First-principles data

Crystal	Symmetry	System	Method	Average volume per atom [Å³ per atom]	lab value
SnSi2O6	C222	at 2 GPa	rigid-ion Morse (force field)	16.5	-
Co2Si-type dinickel germanide	-	ε_biax = -1.5% in the (001) plane	PET-MAD-S 1.6 (machine-learned potential)	11.4	-
anatase TiO2	I41/amd	at 4.5 GPa	MACE-MPA-0 (machine-learned potential)	11.5	TiO2 (I41/amd) at ambient pressure: volume 12.01 Å³/atom (diffraction)
Cd3ZnS4	Cmmm	-	PBEsol	18.9	-
IrCo2RuSi8	Pmmm, no. 47	pressure: 12 GPa	r2SCAN	13.0	-
Pt5PdGe3	Amm2, no. 38	-	PET-OMAD-S (machine-learned potential)	15.1	-
lanthanum titanium trioxide	R-3c, no. 167	pressure: 2 GPa	LDA	11.6	LaTiO3 (Pm-3m) at ambient pressure: volume 12.05 Å³/atom (diffraction)
ZrNbSiO6	P3m1, no. 156	-	MACE-MPA-0 (machine-learned potential)	10.1	-
cubic perovskite CsCdF3	Pm-3m	-	LDA	17.2	-
NaPdPSe4	I4/mcm	-1.5% biaxial strain in the (100) plane	PBEsol	25.4	-
BiSbSeTe2	Cm, no. 8	ε_biax = +4.5% in the (001) plane	PET-OMat-S+D3(BJ) (machine-learned potential)	32.3	-
ordered SnSe0.5Te0.5	R-3m, no. 166	pressure: 1.5 GPa	r2SCAN	28.7	-
indium gallium zinc oxide	R3m, no. 160	under uniaxial strain of -0.75% in the [1-100] direction	PBE	12.2	-
Ti4CN3	C2/m, no. 12	under uniaxial strain of -0.8% in the [100] direction	LDA	9.3	-
MgZn2O3	Imm2	+2% uniaxial strain along [010]	PBE	12.4	-
Tl2ClBr	P4mm	-	PET-MAD-S 1.6 (machine-learned potential)	30.2	-